Calculated properties

HfWO5 in Pmn21 (at 2.5 GPa) was studied in PET-MAD-S 1.6 (machine-learned potential), where its volume per atom equals 14 Å³/atom.
the cobalt zirconium oxide CoZrO3 in R3c was studied in GGA-PBE, where its unit-cell edge length c equals 14.51 angstrom.
Within GGA-PBEsol, ScY2Ba4SbSe10 in Cm is found to have a volume per atom of 29 Å³/atom.
Si3Sb4 in Fd-3m was studied in LAK (remark: doubtful: it includes the strain energy of another functional's geometry), where its total energy with respect to the P63/m structure equals 20.48 meV/atom.
AlBAs2 in P-3m1 was studied in PBEsol+D3(BJ), where its DOS near EF (about ±0.2 eV) equals 0.344 states/eV per atom.
Within PET-OMAD-S (machine-learned potential), a 2D form of hafnium sulfide HfS2 is found to have a lowest Γ-point phonon frequency excluding acoustic modes (imaginary reported as negative) of 136.7 cm-1.
ordered Sr0.5Ca0.5CuO2 in I4/mmm ((001) biaxial strain, ε = -1%) was studied in CHGNet 0.3.0 (machine-learned potential), where its strain energy per atom equals 2.487 meV/atom and its average in-plane stress (σxx + σyy)/2 (tensile > 0) equals -3.089 GPa.
C15 V2Ta was studied in GGA-PBE, where its bulk modulus K equals 197 GPa. In the lab, it shows a bulk modulus of 194 GPa (resonant ultrasound spectroscopy).